First-principles data

CoMnSi (Pnma) by r²SCAN+rVV10 → magnetic moment 1.23 Bohr magnetons per atom
HfS<sub>2</sub>SnTe<sub>2</sub> (P2/m) by LAK → DOS within ~0.4 eV of E<sub>F</sub> 0.192 states/eV per atom
HfW (Pm-3m) by GGA-PBEsol → lattice parameter along the a axis 3.300 Å, density 16.74 g/cm³, average nearest-neighbor distance 2.858 Å, shortest interatomic contact 2.858 Å
wurtzite AlN, neutral N vacancy defect, under -1.5% of biaxial strain in the (0001) plane, 36-atom cell, N-rich by PET-OMat-S (machine-learned potential) → defect formation energy 4.42 eV
AlGaS<sub>3</sub> (R3c) by PBEsol0 → computed largest spacing between adjacent energy levels near the Fermi level 3.352 eV, computed HOMO-LUMO energy gap ΔE<sub>HL</sub> 3.352 eV
MoS<sub>2</sub>TaTe<sub>2</sub> (P3m1), As substitutional on S (next to 3 Mo), 1 in 8 by rev-vdW-DF2 (remark: doubtful: the cells may differ in a second way, such as a distortion that only some of them made, so their differences needn't come from the stated change) → DOS within ~0.4 eV of E<sub>F</sub> 0.463 states/eV per atom
Sr, slab model of the (311) surface, about 8 Å thick, with Pb for the outermost Sr by GGA-PBEsol → average nearest-neighbor distance 3.460 Å, vertical distance between the top and bottom atoms 5.413 Å, distance from a substituted site to the nearest host atom in the film 3.191 Å
β-Li3N (P63/mmc), neutral H interstitial, 24-atom cell by GGA-PBE (remark: doubtful: the moment doesn't fit the electron count, so bands are partly filled on this k-mesh) → cell spin magnetic moment 0.594 μ_B, maximum spin magnetic moment on a single atom 0.091 μ_B
Pd2Zn (Pnma), (010) surface, 6.3 Å film by GGA-PBE → average nearest-neighbor distance 2.572 Å, slab thickness between the outermost nuclei 4.221 Å, shortest interatomic contact 2.545 Å
WMoSe4 (C2/m) by PBE0@PBE → computed smallest direct gap 2.336 eV; vs expt.: WMoSe4 (alloy, P63/mmc): smallest direct gap 1.6 eV (80 K, reflectance)
AsPSiZn (R3m), (11-20) facet, 3.9 Å film by GGA-PBEsol → conduction band minimum below the vacuum level 4.42 eV
θ-TaN (P-6m2), (11-20) surface, 8.8 Å film by GGA-PBE → work function Φ 4.52 eV; vs expt.: TaN (phase not stated): work function 4.3 eV (film, approximate, gate metal)